DFT results

At the hybrid DFT (HSE06) level, Sn6SiO8 (space group #216) (under an applied pressure of 7.5 GPa) shows a calculated band gap E_g of 1.38 eV.
In the lab, unstrained AgInSe2 (I-42d) shows a volume of 27.27 Å³/atom (diffraction). At the DFT-PBEsol level, AgInSe2 (space group #166) (biaxially strained by +1.5% in the (11-20) plane) shows an average volume per atom of 22.0 Å^3/atom.